Calculated properties

InSc<sub>4</sub>AlN<sub>6</sub> (C2/m) was studied in PBE (remark: doubtful: it includes the strain energy of another functional's geometry), where its enthalpy of formation equals -1.6 eV atom⁻¹.
Within WC, GaPt<sub>6</sub>Ni (P4/mmm) is found to have an average DOS within approximately ±0.4 eV of the Fermi level of 1.108 states/eV per atom.
Within PBE, SnFe<sub>3</sub> (Fm-3m) (no spin) (remark: doubtful) is found to have an average DOS within approximately ±0.4 eV of the Fermi level of 2.530 states/eV per atom.
Within PBE, orthorhombic Cd₃SSeTe (Imm2, #44) ((001) in-plane biaxial strain of +2%) is found to have an E(ε) − E(0) of 2.830 meV/atom and an average in-plane stress (tensile positive) of 0.800 GPa.
When AlAs (F-43m) is measured, the band gap is 2.23 eV (4 K). zinc-blende AlAs (F-43m) was studied in GW (G₀W₀@PBE), where its calculated bandgap energy equals 2.1 eV.
Within LDA, BiAuF<sub>4</sub> (Cmmm) (remark: doubtful: it relaxed to a cell whose proportions differ from the given one's by over 8%) is found to have an enthalpy of formation of -1.6 eV atom⁻¹.
Ni<sub>8</sub>SiGe<sub>3</sub> (P-6m2) was studied in PBE, where its a-axis length equals 4.001 Å, its c-axis length equals 10.15 Å, its crystallographic density D<sub>x</sub> equals 8.442 g/cc and its avg. NN distance r<sub>NN</sub> equals 2.377 Å.
GeSi2 (C2/m) (+1.2% uniaxial strain along [100]) was studied in PBEsol, where its first-shell Si bond distance (max.) equals 2.413 Å and its average Poisson strain equals -0.217 %.
Within PET-MAD-S 1.6 (machine-learned potential), AlGaP<sub>2</sub> (P-4m2) is found to have a shear modulus (VRH average) of 48.22 GPa, a Hill-averaged Young's modulus of 120.3 GPa, a C<sub>11</sub> of 153.2 GPa, a C<sub>12</sub> of 26.81 GPa, a C<sub>13</sub> of 58.00 GPa and a C<sub>33</sub> of 123.1 GPa.
Within PBEsol, ZnLiPO<sub>4</sub> (I-4) (+2% uniaxial strain along [001], other dimensions held) is found to have a reciprocal of the direction-averaged inverse hole effective mass of 2.797 mₑ, an E(ε) − E(0) of 1.061 meV/atom and a σ<sub>uniaxial</sub> (tensile > 0) of 1.870 GPa.
Mn<sub>2</sub>NCl (P3m1) was studied in PBE (remark: doubtful), where its enthalpy of formation equals -0.3 eV atom⁻¹.
Cd6S5Se (P3m1) was studied in WC, where its average volume per atom equals 25 Å^3/atom.
Within PBE, Pb2ZrNbO6 (P4mm) is found to have an average DOS within approximately ±0.2 eV of the Fermi level of 0.275 states/eV per atom and an energy per atom referenced to the Fm-3m structure of -8.10 meV/atom.
Within PBE, Au<sub>2</sub>Sb (P4/nmm) is found to have a crystallographic density D<sub>x</sub> of 13.26 g/cc, an avg. NN distance r<sub>NN</sub> of 2.858 Å, an a-axis length of 4.253 Å, a c-axis length of 7.137 Å and a first-shell ⟨d⟩ at the Au site of 3.003 Å.
Within PBEsol, Ta<sub>2</sub>O<sub>5</sub> (Cmmm) (+0.75% uniaxial strain along [010]) is found to have a first-shell Ta bond distance (max.) of 2.211 Å and an average Poisson strain of -0.214 %.
Measurements on Ga3Ni5 (Cmmm) find a volume of 11.92 Å³/atom (diffraction). Within PBE, Ga<sub>3</sub>Ni<sub>5</sub> (Cmmm) is found to have an average volume per atom of 12 Å^3/atom.